cubic antiperovskite La3AlN
functional: PBEsol
a: 5.027 angstrom
D_calc: 5.982 g/cc
mean nearest-neighbour distance: 2.722 angstrom
average distance from Al to its 12 nearest neighbors: 3.555 angstrom
measured: a = 5.07 Å (cubic, nitrogen-deficient)

B2 PdCu, +1.2% isotropic strain within the (001) plane
functional: PBE
c-axis resistivity scaling figure of merit (ρ_0λ): 10.07 10⁻¹⁶ Ω m²
energy relative to the unstrained structure: 1.027 meV/atom
average in-plane stress (σ_xx + σ_yy)/2 (tensile > 0): 1.000 GPa

hexagonal Ti2Ga (P6_3/mmc), (0001)-plane biaxial strain: -4.5%, cell clamped out of plane
functional: PBEsol
bulk resistivity at room temperature: 41.4 μΩ cm

AlB2-type VB2 (P6/mmm)
functional: PET-MAD-S 1.6 (machine-learned potential)
G_VRH: 239.6 GPa
modulus of elasticity (Hill average): 540.5 GPa
C11: 622.0 GPa
C12: 106.0 GPa
C13: 55.69 GPa
C33: 517.4 GPa
measured: Young's modulus = 510 GPa

cubic ordered Ta0.75Nb0.25 (Fm-3m)
functional: PBE
polycrystalline longitudinal sound velocity: 4.316 km/s
polycrystalline transverse sound velocity: 2.034 km/s
elastic Debye temperature θ_D: 258.9 K
measured: Ta0.75Nb0.25 (alloy, Im-3m): Debye temperature = 260 K

gamma-TiCu (P4/nmm)
functional: PBEsol
elastic Debye temperature θ_D: 442.6 K
measured: Cu0.5Ti0.5 (alloy, amorphous): Debye temperature = 326 K (calorimetric, melt-spun ribbon, from low-temperature T^3 term, pulse calorimetry)

tetragonal WNbGeSi3 (P4mm)
functional: PET-OMat-S (machine-learned potential)
remark: without LO-TO splitting
ω_max(Γ): 390 cm⁻¹

hexagonal TiWAlC (P-6m2)
functional: revPBE
E_f: -0.46 eV atom⁻¹

tetragonal HfTa2C3 (I4/mmm)
functional: PBEsol
DOS near E_F (about ±0.2 eV): 0.286 states/eV per atom
G_VRH: 223.7 GPa
modulus of elasticity (Hill average): 541.8 GPa
C11: 587.5 GPa
C12: 228.2 GPa
C13: 117.4 GPa

cubic Cs4ClF3 (Pm-3m)
functional: LDA
volume per atom: 29.4 A^3/atom

hexagonal close-packed Re, 4 GPa
functional: PBEsol
dilatation ΔV/V: -0.970 %

AgMgPdSn (F-43m)
functional: PBEsol
volume per atom: 17.5 A^3/atom

K2NiF4-type Ba2SnO4
functional: PET-OMat-S (machine-learned potential)
average lattice thermal conductivity at 300 K: 3.940 W/mK
κ_L (⊥ c, 300 K): 4.565 W/mK
c-axis component of the lattice thermal conductivity tensor at 300 K: 2.690 W/mK
orientation-averaged phonon thermal conductivity at 300 K for isotopically pure material: 3.954 W/mK

tetragonal ordered In0.25Al0.75P (P-4m2), same cell size and shape as InGa3P4
functional: PBEsol
hole effective mass m_h* harmonically averaged over directions: 0.311 mₑ

YAg (Pm-3m)
functional: r2SCAN+rVV10
volume per atom: 23.6 A^3/atom
measured: volume = 23.70 Å³/atom (diffraction)

W, +1% isotropic strain within the (111) plane
functional: GFN1-xTB (tight binding)
volume per atom: 17.3 A^3/atom
measured: unstrained W (Im-3m): volume = 15.85 Å³/atom (298 K, diffraction)

Ir, (001)-plane biaxial strain: +3%, cell clamped out of plane
functional: r2SCAN
phonon-limited in-plane resistivity ρ_ab at 300 K: 6.844 μΩ cm
ρ_ph(300 K) along c: 7.098 μΩ cm
electron-phonon mass enhancement parameter λ: 0.551
electronic mean free path at T = 300 K: 6.020 nm
measured: unstrained Ir (Fm-3m): resistivity = 5.3 μΩ cm (298 K, near room temperature), electron–phonon coupling constant = 0.34 (by McMillan's formula, from Tc and Debye temperature with mu* = 0.13); unstrained Ir (fcc, Fm-3m): resistivity = 4.9 μΩ cm

tetragonal W3Nb2 (I4/mmm)
functional: PBEsol
C33: 425.3 GPa
C44: 94.03 GPa
direction-averaged Drude plasma frequency: 7.306 eV
bare in-plane plasma frequency ω_p,ab: 7.561 eV
free-carrier plasma energy in the c direction: 6.768 eV
(ρλ)_avg over directions: 7.964 10⁻¹⁶ Ω m²

tetragonal LaSCl (P4/nmm)
functional: r2SCAN
lowest q = 0 optical phonon frequency ν_opt (minus sign if imaginary): -49.05 cm⁻¹

B2 YTl
functional: PBE
volume per atom: 27.5 A^3/atom
measured: volume = 26.39 Å³/atom (diffraction)

hexagonal Pt3Ir (P-6m2), same cell size and shape as Ru3Ir
functional: PBEsol
phonon-limited in-plane resistivity ρ_ab at 300 K: 13.68 μΩ cm
ρ_ph(300 K) along c: 13.86 μΩ cm
electron-phonon mass enhancement parameter λ: 0.592
electronic mean free path at T = 300 K: 4.101 nm

B2 CoAl, -1.5% isotropic strain within the (001) plane
functional: PBEsol
phonon-limited in-plane resistivity ρ_ab at 300 K: 4.449 μΩ cm
ρ_ph(300 K) along c: 4.111 μΩ cm
electron-phonon mass enhancement parameter λ: 0.079
electronic mean free path at T = 300 K: 56.88 nm
measured: unstrained CoAl (Pm-3m): resistivity = 14 μΩ cm (295 K); unstrained CoAl (Pm-3m): resistivity = 16.6 μΩ cm

tetragonal RuCoAl2 (P4/mmm)
functional: PBE
C13: 134.0 GPa
C33: 315.3 GPa
C44: 124.5 GPa
Poisson's ratio (Hill): 0.258
polycrystalline longitudinal sound velocity: 6.900 km/s
polycrystalline transverse sound velocity: 3.938 km/s

α-Ti (P63/mmc), -0.8% biaxial strain in the (0001) plane
functional: r2SCAN
bulk resistivity at room temperature: 43.8 μΩ cm
measured: unstrained Ti (P63/mmc): resistivity = 42 μΩ cm (bulk)